First-principles data

| crystal | space group | system | experimental value | theory | remark | result |
|---|---|---|---|---|---|---|
| Ru₃TaTi₂ | P4/mmm | - | - | PET-OMat-S (machine-learned potential) | - | B_0 218 GPa |
| TaNaN₂ | R3̄m | (112̄0) biaxial strain, ε = -2.4% | - | GLLB-SC | - | directionally averaged hole effective mass (harmonic mean) 0.421 m_0 |
| calcium digermanide | I4/mmm | - | - | optB88-vdW | - | ΔH_f -0.28 eV/atom |
| wurtzite silicon carbide | - | - | SiC (phase not stated): bulk modulus 234 GPa | PBEsol | - | B_0 222 GPa |
| iridium | - | +5.4% shear deformation between [001] and [110] | unstrained Ir (Fm-3m): electron–phonon coupling constant 0.33 (by McMillan's formula, from Tc and Debye temperature, assuming mu* = 0.13) | PBEsol | - | λ_ep 0.440; mean free path of electrons at 300 K 8.244 nm |
| Sc2InN3 | P-3m1 | - | - | GW (G₀W₀@PBE) | - | calculated band-gap energy 2.04 eV |
| γ-CuTi | - | - | volume 14.22 Å³/atom (diffraction) | r²SCAN | - | atomic volume 14.1 Å^3/atom |
| gallium arsenide | - | at p = 1.5 GPa | GaAs (cubic, F-43m) at ambient pressure: band gap 1.42 eV (direct) | PBE+D3 | - | calculated band-gap energy 0.39 eV |
| gamma-titanium aluminide | - | - | TiAl (phase not stated): resistivity 48.5 μΩ cm (fused sample) | r²SCAN | - | phonon resistivity ρ_ph perpendicular to c at T = 300 K 14.52 μΩ·cm; c-axis ρ_e-ph at 300 K 26.57 μΩ·cm; λ_ep 0.384; mean free path of electrons at 300 K 6.109 nm |
| ZnBeS₂ | P4̄m2 | - | - | PBE | - | atomic volume 17.2 Å^3/atom |
| zinc oxide | - | - | band gap 3.4 eV (0 K) | LDA | - | calculated lowest direct bandgap 0.748 eV |
| Cu3Au-type Cu₃Pt | - | at p = 3 GPa | - | PBE | - | atomic volume 12.7 Å^3/atom |
| calcium oxide | - | uniaxial strain ε = +0.8% along [111] | unstrained CaO (phase not stated): electron mass 0.5 m_e (700 K, Hall mobility) | rev-vdW-DF2 | - | m_e* 0.56 m_0 |
| AlInScN₃ | P3m1 | uniaxial strain ε = +2% along [0001] | - | LDA | - | strain energy 5.193 meV per atom; uniaxial stress (+ tensile, − compressive) 8.336 GPa |
| Zn₂MgSe₂Te | P3m1 | - | - | PBEsol | - | ΔH_f -0.73 eV/atom |
| ordered Sn₀.₅Si₀.₅O₂ | I4̄ | uniaxial strain ε = -2.4% along [001] | - | r²SCAN | - | m_e* 0.59 m_0 |
| ZnCuN | F4̄3m | - | - | PBEsol | - | DOS near E_F (about ±0.2 eV) 0.155 states/eV per atom; mean magnitude of the group velocity on the Fermi surface 2.402 10⁵ m/s |
| silicon | - | - | shear modulus 65 GPa (single crystal, approximate), Young's modulus 165 GPa (single crystal, whisker), Poisson's ratio 0.22 (298 K), Vickers hardness 12 GPa | PBEsol | - | VRH shear modulus G 61.61 GPa; Hill-averaged Young's modulus 151.7 GPa; E − E_lonsdaleite -9.21 meV per atom; ν_VRH 0.231; theoretical Vickers hardness (H_v, empirical model) 9.304 GPa |
| PdCa | Pm3̄m | at the lattice parameters of CaCd | - | PBE | - | DOS near E_F (about ±0.2 eV) 0.435 states/eV per atom; mean magnitude of the group velocity on the Fermi surface 6.611 10⁵ m/s; VRH shear modulus G 10.91 GPa; Hill-averaged Young's modulus 26.41 GPa; elastic stiffness constant C11 36.20 GPa; elastic stiffness constant C12 4.68 GPa |
| NiAs-type CuSn | P6₃/mmc | uniaxial strain ε = +2% along [0001] | - | PBE | - | calculated band-gap energy 0.00 eV |
| zinc selenide | Cmc2₁ | - | ZnSe (F-43m): volume 22.76 Å³/atom (diffraction) | Stillinger-Weber (force field) | - | atomic volume 22.8 Å^3/atom |
| AlB2-type molybdenum diboride | - | - | volume 8.27 Å³/atom (diffraction) | PBE | - | atomic volume 8.8 Å^3/atom |
| Ga₂AgTi | I4̄m2 | - | - | PBEsol | - | lowest Γ-point phonon frequency excluding acoustic modes (imaginary reported as negative) 98.42 cm^-1; phonon resistivity ρ_ph perpendicular to c at T = 300 K 38.10 μΩ·cm; c-axis ρ_e-ph at 300 K 24.54 μΩ·cm; λ_ep 0.594; mean free path of electrons at 300 K 3.453 nm |
| GaAuY | P6₃/mmc | - | - | PET-OMat-S (machine-learned potential) | - | ΔH_f -0.81 eV/atom |
| AlRh₃Y | Pm3̄m | - | - | PBEsol | - | atomic volume 17.6 Å^3/atom |
| rhombohedral sodium azide | - | (0001) biaxial strain, ε = -1.6% | - | r²SCAN | - | lattice strain perpendicular to the (0001) planes 0.662 % |
| ordered Ta₀.₅Nb₀.₅Al₃ | Cmmm | - | - | r²SCAN | - | DOS near E_F (about ±0.4 eV) 0.140 states/eV per atom; excess enthalpy over a mechanical mixture of I4/mmm TaAl₃ and I4/mmm NbAl₃ -1.085 meV per atom |
| ruthenium dioxide | P4₂/mnm | uniaxial strain ε = +0.5% along [001] | unstrained RuO2 (P42/mnm): volume 10.45 Å³/atom (diffraction) | SevenNet-l3i5 (machine-learned potential) | - | atomic volume 10.8 Å^3/atom |
| CoSbS | P213 | - | - | PET-OMAD-S (machine-learned potential) | without LO-TO splitting | top zone-centre optical mode 345 cm^-1 |
| GaIn₂N₃ | P3̄m1 | - | - | PBE | - | ΔH_f 0.26 eV/atom |
| bcc rubidium | - | - | plasma energy 3.65 eV (from optical plasma edge, core polarisation neglected) | optB88-vdW | - | DOS near E_F (about ±0.2 eV) 0.792 states/eV per atom; mean magnitude of the group velocity on the Fermi surface 7.676 10⁵ m/s; isotropically averaged Drude plasma energy 4.278 eV; orientation-averaged ρλ product 21.64 10⁻¹⁶ Ω m² |
| cubic perovskite cesium germanium bromide | - | - | - | SCAN | - | directionally averaged hole effective mass (harmonic mean) 0.055 m_0 |